- tetragonal As2 Ga3 P1 (space group I4̄m2): GLLB-SC computed direct band gap 1.575 eV
- Ge2N2O (space group Cmc21), (010) surface, 5.8 Å film: HSE06@PBE computed direct band gap 2.858 eV
- tetragonal Hg1 K2 O2 (space group I4/mmm): PBE+D3(BJ) computed direct band gap 2.265 eV
- KAlMo2O8 (space group P-3m1), (10-10) surface, 4.9 Å film: HSE06@PBE computed direct band gap 2.145 eV
- hexagonal Ba1 Bi1 Na1 (space group P6̄2m), (101̄0) surface plane, d_slab = 22.3 Å: GGA-PBEsol computed direct band gap 0.336 eV
- SiO2 (space group I41/amd), (100) surface, 3.5 Å film: HSE06@PBE computed direct band gap 7.240 eV [measured: bulk SiO2 (P42/mnm): optical gap = 8.75 eV (single crystal, 290 K, optical absorption threshold)]
- rhombohedral Pb1 S1 Sn1 Te1 (space group R3m): HSE06@PBE computed direct band gap 0.569 eV
- monoclinic Hf3 S10 Zr2 (space group C2/m), freestanding sheet, 1-layer slab: vdW-DF-C09 computed direct band gap 1.060 eV
- WMoSe4 (space group Pmma): HSE06@PBE computed direct band gap 1.530 eV [measured: WMoSe4 (alloy, P63/mmc): smallest direct gap = 1.56 eV (optical absorption at room temperature)]
- 2H-LiNbS₂, (112̄0) surface plane, d_slab = 8.4 Å: HSE06@PBE computed direct band gap 0.540 eV
- trigonal Mg2 S3 Se1 Zn2 (space group P3m1): r²SCAN computed direct band gap 2.597 eV
- corundum-type In2O3 (space group R-3c), (0001) surface, 9.7 Å film: HSE06@PBE computed direct band gap 2.862 eV [measured: bulk In2O3 (Ia-3): band gap = 2.89 eV]
- 4H-Ge, (0001) surface plane, 6.6-Å-thick slab passivated with hydrogen: HSE computed direct band gap 1.484 eV
- rhombohedral Al2 As5 In3 (space group R3m), (112̄0) surface plane, d_slab = 8.4 Å: HSE03 computed direct band gap 1.691 eV
- delafossite LaCuO₂ (space group R3̄m), (112̄0) surface plane, d_slab = 7.7 Å: LDA computed direct band gap 2.126 eV
- Li1 P1 Zn1, film with its surfaces parallel to the (110) planes, ~14 Å thick, outermost Li replaced by In: HSE06@PBE computed direct band gap 1.444 eV
- rhombohedral As1 Ge1 P1 Zn1 (space group R3m), (112̄0) surface plane, d_slab = 8.0 Å: GGA-PBEsol computed direct band gap 0.491 eV
- Li2SiO3 (space group Cmc21), (110) surface, 9.2 Å film: GGA-PBE computed direct band gap 4.665 eV
- monoclinic Ga1 Nb1 S2 Se2 (space group Pm), freestanding sheet, 1-layer slab: LDA (remark: doubtful: the gap is so narrow that the bands may be crossed or inverted) computed direct band gap 0.065 eV
- Cd2MgS3 (space group P3m1), (11-20) surface, 6.1 Å film: optB86b-vdW computed direct band gap 2.136 eV
- trigonal Mg2 S1 Se1 (space group P3m1), (112̄0) surface plane, d_slab = 10.3 Å: GGA-PBE computed direct band gap 2.930 eV
- trigonal S1 Se1 Sn1 (space group P3m1), freestanding sheet, 1-layer slab: HSE computed direct band gap 2.172 eV
- monoclinic Hf1 O4 Zr1 (space group P2/c): HSE06@PBE computed direct band gap 6.169 eV
- antifluorite Li₂Se (space group Fm3̄m), (111) surface plane, d_slab = 17.2 Å: r²SCAN computed direct band gap 3.826 eV
- baddeleyite-type TaNO: LDA computed direct band gap 2.045 eV [measured: smallest direct gap = 2.67 eV (powder, optical)]
- trigonal S3 Se1 Sn2 (space group P3̄m1), freestanding sheet, 1-layer slab: r²SCAN+rVV10 computed direct band gap 1.531 eV
- orthorhombic I1 In1 (space group Cmcm), (001) surface plane, d_slab = 14.1 Å: HSE computed direct band gap 2.045 eV
- trigonal As1 Cd2 Cl1 (space group P3m1), (112̄0) surface plane, d_slab = 6.7 Å: HSE computed direct band gap 1.723 eV
- hexagonal Ga1 In1 Se2 (space group P6₃mc), freestanding sheet, 1-layer slab: LDA computed direct band gap 1.678 eV
- tetragonal Mg2 N4 Si1 Sn1 (space group I4̄), (100) surface plane, d_slab = 9.4 Å: r²SCAN+D3(BJ) computed direct band gap 0.205 eV
- cubic Ca1 Cl2 (space group Fm3̄m), (110) surface plane, d_slab = 11.7 Å: r²SCAN+D3(BJ) computed direct band gap 5.135 eV [measured: bulk Ca1 Cl2 (Pnnm): band gap = 10.5 eV (single crystal, XPS and quantum yield)]
- trigonal H1 Si3 (space group P3̄m1): GLLB-SC computed direct band gap 2.074 eV